Computed values

When TiMo (C2/m) is calculated with optPBE-vdW, the volume is 16.1 Å³/atom.
When D019 V3Sn (P63/mmc) is calculated with vdW-DF3-opt2, the volume is 15.2 Å³/atom. Experimentally, it has a volume of 15.99 Å³/atom (diffraction).
We ran DFT (PBEsol) on Cs₂CaZn₂S₄ (C2/m, no. 12) and found that its volume is 25.6 Å³/atom.
When CsHI₂ (I4/mcm, no. 140) (-1% uniaxial strain along [100]) is calculated with r2SCAN+SOC, the volume is 42.8 Å³/atom.
When V₆MnCo (Amm2, no. 38) is calculated with MACE-MPA-0 (machine-learned potential), the volume is 12.7 Å³/atom.
When Fe5Co2Ni5 (C2/m) is calculated with EAM (force field), the volume is 11.3 Å³/atom.
When face-centered cubic W is calculated with EAM (force field), the volume is 17.5 Å³/atom. In experiments on W (Im-3m), the volume is 15.85 Å³/atom (298 K, diffraction).
We ran vdW-DF3-opt1 on Ru₅Pt₄ (I4/mmm, no. 139) and found that its volume is 14.2 Å³/atom.
When Mg5Pt6Al (Immm) is calculated with DFT (PBEsol), the volume is 15.1 Å³/atom.
We ran DFT (PBEsol) on matlockite-type BaFCl (P4/nmm, no. 129) and found that its volume is 22.8 Å³/atom. In the lab, BaFCl (P4/nmm) shows a volume of 23.56 Å³/atom (diffraction).
When NiTiO3 (R32) (R32 order with 88% unlike pairs) is calculated with PET-OMat-S (machine-learned potential) (remark: not the ground state), the volume is 10.3 Å³/atom. Measurements on NiTiO3 (R-3) find a volume of 10.11 Å³/atom (diffraction).
We ran DFT (PBEsol) on Pb2CdSnS4 (R3m) and found that its volume is 23.6 Å³/atom.